cubic Ag1 Br6 Fr2 Lu1 (Fm-3m, #225)
functional: rVV10
me*: 0.25 m0

orthorhombic Pt2 Ta1 (Immm, #71)
functional: PET-OMAD-S (machine-learned potential)
average volume per atom: 15.6 Å^3/atom
lab value: Pt2 Ta1 (Cmcm): volume 15.90 Å³/atom (diffraction)

trigonal As1 Ga3 Sb2 (P3m1, #156)
functional: PET-OMat-S (machine-learned potential)
average κL at 300 K: 14.94 W/(m·K)
lattice thermal conductivity perpendicular to the c axis at 300 K: 15.69 W/(m·K)
κL,c(300 K): 13.43 W/(m·K)
mean phonon thermal conductivity κph at 300 K, excluding phonon-isotope scattering: 15.18 W/(m·K)

HgF (I4/mmm), at 8 GPa
functional: PET-OMat-S+D3(BJ) (machine-learned potential)
remark: without LO-TO splitting
highest phonon wavenumber at q = 0 (without LO–TO splitting): 313 cm⁻¹

Cu2CdSnSe2S2 (Fmm2)
functional: HSE06
formation energy from the elements: -0.52 eV atom⁻¹

trigonal C1 F2 N2 Sr2 (P-3m1, #164), -1% axial strain in the [1-100] direction
functional: PBEsol
lowest zone-centre optic mode frequency (negative when imaginary): 70.42 cm⁻¹

RbTaSI4 (C2)
functional: optB88-vdW
average volume per atom: 37.0 Å^3/atom

CaP2 (P21/m), on the lattice of CaAs2
functional: MS0
N(E) within ~0.2 eV of EF: 0.231 states/eV per atom

hexagonal Cu1 La3 Se7 Sn1 (P63, #173), +1.2% isotropic strain within the (0001) plane
functional: HISS
calculated smallest valence-to-conduction band gap at the same k-point: 2.728 eV

Ca2NH (R-3m)
functional: r2SCAN
average volume per atom: 16.0 Å^3/atom
lab value: Ca2NH (Fd-3m): volume 16.28 Å³/atom (293 K, diffraction)

orthorhombic Al1 Mo1 W1 (Fmm2, #42)
functional: PBEsol
remark: without LO-TO splitting
highest phonon wavenumber at q = 0 (without LO–TO splitting): 345 cm⁻¹

rhombohedral Cs1 I6 In2 La1 (R3, #146)
functional: r2SCAN
lattice parameter a: 8.778 Å
lattice parameter c: 23.20 Å
mass per unit volume: 4.063 g/cc
mean nearest-neighbour distance: 3.299 Å
minimum distance from I to its nearest neighbors: 3.169 Å
maximum distance from I to its first-shell neighbors: 3.814 Å